Volume, by material and method

### inverse perovskite Yb3SnO
| source | value | notes |
|---|---|---|
| measured | 22.63 Å³/atom | diffraction |
| r2SCAN | 21.55 Å³/atom | calculated |
| MACE-MPA-0 (machine-learned potential) | 21.99 Å³/atom | calculated |
| r2SCAN+rVV10 | 21.17 Å³/atom | calculated |
| PBE | 21.45 Å³/atom | calculated |

### LaGaBi2 (P6/mmm)
| source | value | notes |
|---|---|---|
| measured | 29.10 Å³/atom | 295 K, diffraction |
| r2SCAN+rVV10 | 29.22 Å³/atom | calculated |
| MACE-MPA-0 (machine-learned potential) | 30.35 Å³/atom | calculated |
| PBEsol | 28.59 Å³/atom | calculated |
| r2SCAN | 29.66 Å³/atom | calculated |

### Cs3Fe2Br9 (P63/mmc)
| source | value | notes |
|---|---|---|
| measured | 32.70 Å³/atom | 299 K, diffraction |
| r2SCAN+U+rVV10 | 32.62 Å³/atom | calculated |
| r2SCAN+rVV10 | 32.41 Å³/atom | calculated |

### ScAu (Pm-3m)
| source | value | notes |
|---|---|---|
| measured | 19.14 Å³/atom | diffraction |
| HSE06 | 19.49 Å³/atom | calculated |
| optB86b-vdW | 19.19 Å³/atom | calculated |
| PBE0 | 19.52 Å³/atom | calculated |
| r2SCAN | 19.38 Å³/atom | calculated |
| PBEsol | 18.89 Å³/atom | calculated |

### Ba2YbSbO6 (Fm-3m)
| source | value | notes |
|---|---|---|
| measured | 14.65 Å³/atom | diffraction |
| MACE-MPA-0+D3(BJ) (machine-learned potential) | 15.32 Å³/atom | calculated |
| r2SCAN | 14.71 Å³/atom | calculated |
| PBE | 15.07 Å³/atom | calculated |

### C10H12Ag2N2O6S8 (P21/c)
| source | value | notes |
|---|---|---|
| measured | 13.14 Å³/atom | 293 K, diffraction |
| r2SCAN+rVV10 | 12.43 Å³/atom | calculated |

### hexagonal YSi2
| source | value | notes |
|---|---|---|
| measured | 17.53 Å³/atom | diffraction |
| measured | 17.71 Å³/atom | diffraction |
| LDA | 18.14 Å³/atom | calculated |
| r2SCAN | 19.11 Å³/atom | calculated |
| HSE06 | 18.92 Å³/atom | calculated |
| PBE0 | 18.8 Å³/atom | calculated |
| PBEsol | 18.6 Å³/atom | calculated |

### Ba3Yb4O9 (R3)
| source | value | notes |
|---|---|---|
| measured | 16.37 Å³/atom | diffraction |
| r2SCAN | 16.31 Å³/atom | calculated |

### C6H8FeN4O3 (P-1)
| source | value | notes |
|---|---|---|
| measured | 10.95 Å³/atom | 110 K, diffraction |
| r2SCAN+rVV10 | 9.92 Å³/atom | calculated |

### CuCd(SeO3)2 (P21/c)
| source | value | notes |
|---|---|---|
| measured | 14.13 Å³/atom | 293 K, diffraction |
| r2SCAN | 14.3 Å³/atom | calculated |
| LDA | 13.28 Å³/atom | calculated |
| PBE | 16.15 Å³/atom | calculated |
| HSE06 | 14.95 Å³/atom | calculated |
| PBE0 | 14.84 Å³/atom | calculated |

### C8H19AlCl2N2 (P21)
| source | value | notes |
|---|---|---|
| measured | 9.81 Å³/atom | 100 K, diffraction |
| LDA | 8.668 Å³/atom | calculated |
| r2SCAN+rVV10 | 9.33 Å³/atom | calculated |
| SevenNet-l3i5+D3(BJ) (machine-learned potential) | 9.286 Å³/atom | calculated |
| HSE06+D3 | 9.511 Å³/atom | calculated |
| rVV10 | 9.345 Å³/atom | calculated |

### C6H4Ag2N2O5 (P21/c)
| source | value | notes |
|---|---|---|
| measured | 10.87 Å³/atom | 293 K, diffraction |
| r2SCAN+rVV10 | 10.11 Å³/atom | calculated |

### CdPtF6 (R-3)
| source | value | notes |
|---|---|---|
| measured | 13.82 Å³/atom | diffraction |
| PBE | 15.04 Å³/atom | calculated |
| PBEsol | 13.86 Å³/atom | calculated |
| LDA | 12.07 Å³/atom | calculated |
| HSE06 | 14.85 Å³/atom | calculated |
| PET-OMat-S+D3(BJ) (machine-learned potential) | 14.13 Å³/atom | calculated |

### C2H6N8O3Pb (P21/c)
| source | value | notes |
|---|---|---|
| measured | 10.95 Å³/atom | 296 K, diffraction |
| r2SCAN+rVV10 | 10.33 Å³/atom | calculated |

### CeNi2Zn (P63/mmc)
| source | value | notes |
|---|---|---|
| measured | 15.09 Å³/atom | 293 K, diffraction |
| r2SCAN | 15.37 Å³/atom | calculated |

### strontianite (SrCO3)
| source | value | notes |
|---|---|---|
| measured | 12.76 Å³/atom | diffraction |
| measured | 12.84 Å³/atom | diffraction |
| measured | 12.95 Å³/atom | diffraction |
| PBE0 | 13.09 Å³/atom | calculated |
| r2SCAN | 12.91 Å³/atom | calculated |
| LDA | 12.09 Å³/atom | calculated |
| HSE06 | 13.12 Å³/atom | calculated |
| PBEsol | 12.78 Å³/atom | calculated |